compound	symmetry	case	measured	method	result
CsPbCO3F	P-6m2, hexagonal	+1.5% biaxial strain in the (0001) plane, other dimensions held	unstrained CsPbCO3F (P-6m2): band gap = 4.15 eV	hybrid DFT (HSE06)	calculated E_gap 4.80 eV
LaBiO2Se	P21/m, monoclinic	-1.5% uniaxial strain along [001]	-	DFT (r2SCAN)	calculated minimum direct energy gap 2.900 eV